First-principles data

| Crystal | Space group | observed | Theory | V/N [Å³/atom] |
|---|---|---|---|---|
| BaCrO4 | Pnma | volume = 15.38 Å³/atom (diffraction) | LDA | 14.2 |
| monazite NdO4P | - | volume = 12.14 Å³/atom (diffraction) | revPBE+D3 | 12.3 |